Simulation summary

## 8H-ZnS (P6_3mc, #186), (10-10) plane strained biaxially by -2.4%
r²SCAN results
cell volume per atom: 19.0 A^3/atom
measured: unstrained ZnS (8-layer polytype, P63mc): volume 19.71 Å³/atom (diffraction)

## GaZr3 (P6_3/mmc, #194)
PET-OMAD-S (machine-learned potential) results
cell volume per atom: 20.0 A^3/atom

## B82-AlZr2 (P6_3/mmc, #194)
SCAN+rVV10 results
cell volume per atom: 20.4 A^3/atom

## Al3MoNbTi3 (P4mm, #99)
r²SCAN results
cell volume per atom: 16.2 A^3/atom